## trigonal Li1 Mg1 Na1 Se2 [P3m1]
r2SCAN results
mean lattice thermal conductivity at 300 K: 2.750 W/(m K)
lattice thermal conductivity across the c axis at 300 K: 3.424 W/(m K)
lattice thermal conductivity along the c axis at 300 K: 1.401 W/(m K)
mean lattice thermal conductivity at 300 K with a single isotope of each element: 2.792 W/(m K)

## 1T-HfSe2 [P-3m1]
rev-vdW-DF2 results
mean lattice thermal conductivity at 300 K: 7.656 W/(m K)
lattice thermal conductivity across the c axis at 300 K: 10.36 W/(m K)
mean lattice thermal conductivity at 300 K with a single isotope of each element: 7.736 W/(m K)

## rhombohedral Ba2 Br1 N1 [R-3m]
PET-OMat-S+D3(BJ) (machine-learned potential) results
mean lattice thermal conductivity at 300 K: 1.674 W/(m K)
lattice thermal conductivity across the c axis at 300 K: 1.794 W/(m K)
lattice thermal conductivity along the c axis at 300 K: 1.435 W/(m K)
mean lattice thermal conductivity at 300 K with a single isotope of each element: 1.679 W/(m K)

## cubic Al1 Ba2 O6 Ta1 [Fm-3m], 10 GPa
PET-OMat-S (machine-learned potential) results
mean lattice thermal conductivity at 300 K: 11.52 W/(m K)
mean lattice thermal conductivity at 300 K with a single isotope of each element: 11.58 W/(m K)

## cubic Ca1 Hg1 Na1 Sb1 [F-43m]
r2SCAN results
mean lattice thermal conductivity at 300 K: 0.810 W/(m K)
mean lattice thermal conductivity at 300 K with a single isotope of each element: 0.812 W/(m K)

## cubic Al1 Co1 Mn1 Ta1 [F-43m], 3 GPa
PET-OMat-S+D3(BJ) (machine-learned potential) results
mean lattice thermal conductivity at 300 K: 32.25 W/(m K)
mean lattice thermal conductivity at 300 K with a single isotope of each element: 32.25 W/(m K)

## delafossite YCuO2 [R-3m], sheared by +4.5% between the [11-20] and [1-100] axes
PBEsol results
remark: doubtful: differences from other cells or methods may come from unequal k-meshes, smearings or other settings
mean lattice thermal conductivity at 300 K: 14.59 W/(m K)
lattice thermal conductivity across the c axis at 300 K: 13.79 W/(m K)
lattice thermal conductivity along the c axis at 300 K: 16.17 W/(m K)
mean lattice thermal conductivity at 300 K with a single isotope of each element: 14.75 W/(m K)

## orthorhombic Ba1 Mg1 O2 [Cmcm]
PET-OMAD-S (machine-learned potential) results
mean lattice thermal conductivity at 300 K: 4.471 W/(m K)
mean lattice thermal conductivity at 300 K with a single isotope of each element: 4.516 W/(m K)

## sphalerite-type CdSe
r2SCAN results
mean lattice thermal conductivity at 300 K: 8.814 W/(m K)
mean lattice thermal conductivity at 300 K with a single isotope of each element: 9.134 W/(m K)
experimental value: CdSe (P63mc): thermal conductivity 9 W/(m K) (295 K)

## rhombohedral Na4 Sb2 Zn1 [R-3m]
r2SCAN results
mean lattice thermal conductivity at 300 K: 1.565 W/(m K)
lattice thermal conductivity across the c axis at 300 K: 1.635 W/(m K)
lattice thermal conductivity along the c axis at 300 K: 1.424 W/(m K)
mean lattice thermal conductivity at 300 K with a single isotope of each element: 1.568 W/(m K)

## cubic Ge1 Sr2 [Fm-3m]
PET-OMat-S (machine-learned potential) results
mean lattice thermal conductivity at 300 K: 3.492 W/(m K)
mean lattice thermal conductivity at 300 K with a single isotope of each element: 3.526 W/(m K)

## hexagonal ordered Al0.75Ga0.25N [P6_3mc]
PBEsol results
mean lattice thermal conductivity at 300 K: 115.0 W/(m K)
lattice thermal conductivity across the c axis at 300 K: 113.3 W/(m K)
lattice thermal conductivity along the c axis at 300 K: 118.2 W/(m K)
mean lattice thermal conductivity at 300 K with a single isotope of each element: 119.4 W/(m K)

## spinel ZnGa2O4 [Fd-3m]
PBEsol results
mean lattice thermal conductivity at 300 K: 23.03 W/(m K)
mean lattice thermal conductivity at 300 K with a single isotope of each element: 23.39 W/(m K)
experimental value: thermal conductivity 22.1 W/(m K) (single crystal, 295 K, laser flash diffusivity)

## tetragonal ordered Na2Se0.5S0.5 [P4/mmm], 1/1 superlattice
PET-MAD-S 1.6+D3(BJ) (machine-learned potential) results
mean lattice thermal conductivity at 300 K: 5.134 W/(m K)
lattice thermal conductivity across the c axis at 300 K: 5.398 W/(m K)
lattice thermal conductivity along the c axis at 300 K: 4.607 W/(m K)
mean lattice thermal conductivity at 300 K with a single isotope of each element: 5.187 W/(m K)

## monoclinic ordered Hf0.5Zr0.5O2 [C2/m]
r2SCAN results
remark: doubtful: two programs disagree under PBEsol
mean lattice thermal conductivity at 300 K: 11.17 W/(m K)
mean lattice thermal conductivity at 300 K with a single isotope of each element: 11.23 W/(m K)

## NaMgP [R-3m]
PET-MAD-S 1.6 (machine-learned potential) results
mean lattice thermal conductivity at 300 K: 7.257 W/(m K)
lattice thermal conductivity across the c axis at 300 K: 8.108 W/(m K)
lattice thermal conductivity along the c axis at 300 K: 5.555 W/(m K)
mean lattice thermal conductivity at 300 K with a single isotope of each element: 7.330 W/(m K)

## 2H-WTe2
rVV10 results
mean lattice thermal conductivity at 300 K: 14.00 W/(m K)
lattice thermal conductivity across the c axis at 300 K: 19.85 W/(m K)
mean lattice thermal conductivity at 300 K with a single isotope of each element: 14.40 W/(m K)

## monoclinic HfO2 [P21/c]
PET-OMAD-S+D3(BJ) (machine-learned potential) results
mean lattice thermal conductivity at 300 K: 14.15 W/(m K)
mean lattice thermal conductivity at 300 K with a single isotope of each element: 14.21 W/(m K)
experimental value: thermal conductivity 1.14 W/(m K) (monoclinic)

## tetragonal Li2 O1 [P4_2/mnm], +2% (001) biaxial strain
PBEsol results
remark: doubtful
mean lattice thermal conductivity at 300 K: 18.73 W/(m K)
mean lattice thermal conductivity at 300 K with a single isotope of each element: 19.39 W/(m K)

## orthorhombic Ge2 Sn1 [Imm2]
PET-OMAD-S (machine-learned potential) results
remark: metallic, and in good metals electrons carry most of the heat; the lattice part leaves out scattering by electrons, so may be too high
mean lattice thermal conductivity at 300 K: 14.79 W/(m K)
mean lattice thermal conductivity at 300 K with a single isotope of each element: 15.60 W/(m K)

## trigonal Ba3 Bi2 [P-3m1]
PET-OMat-S (machine-learned potential) results
mean lattice thermal conductivity at 300 K: 0.522 W/(m K)
lattice thermal conductivity across the c axis at 300 K: 0.510 W/(m K)
lattice thermal conductivity along the c axis at 300 K: 0.547 W/(m K)
mean lattice thermal conductivity at 300 K with a single isotope of each element: 0.522 W/(m K)

## hexagonal Mg2 O3 Zn1 [P-6m2], +1% (0001) biaxial strain
PET-OMAD-S (machine-learned potential) results
mean lattice thermal conductivity at 300 K: 21.93 W/(m K)
lattice thermal conductivity across the c axis at 300 K: 18.41 W/(m K)
lattice thermal conductivity along the c axis at 300 K: 28.97 W/(m K)
mean lattice thermal conductivity at 300 K with a single isotope of each element: 22.58 W/(m K)

## rhombohedral Cl2 Li5 N1 [R-3m]
r2SCAN results
mean lattice thermal conductivity at 300 K: 2.381 W/(m K)
lattice thermal conductivity across the c axis at 300 K: 2.739 W/(m K)
lattice thermal conductivity along the c axis at 300 K: 1.666 W/(m K)
mean lattice thermal conductivity at 300 K with a single isotope of each element: 2.407 W/(m K)

## O1 Zn1
PET-OMat-S (machine-learned potential) results
mean lattice thermal conductivity at 300 K: 47.51 W/(m K)
lattice thermal conductivity across the c axis at 300 K: 44.56 W/(m K)
lattice thermal conductivity along the c axis at 300 K: 53.42 W/(m K)
mean lattice thermal conductivity at 300 K with a single isotope of each element: 52.11 W/(m K)
experimental value: thermal conductivity 54 W/(m K) (300 K, handbook value), thermal conductivity 60 W/(m K) (wurtzite, in the basal plane), thermal conductivity 54 W/(m K) (single crystal, along c, 300 K)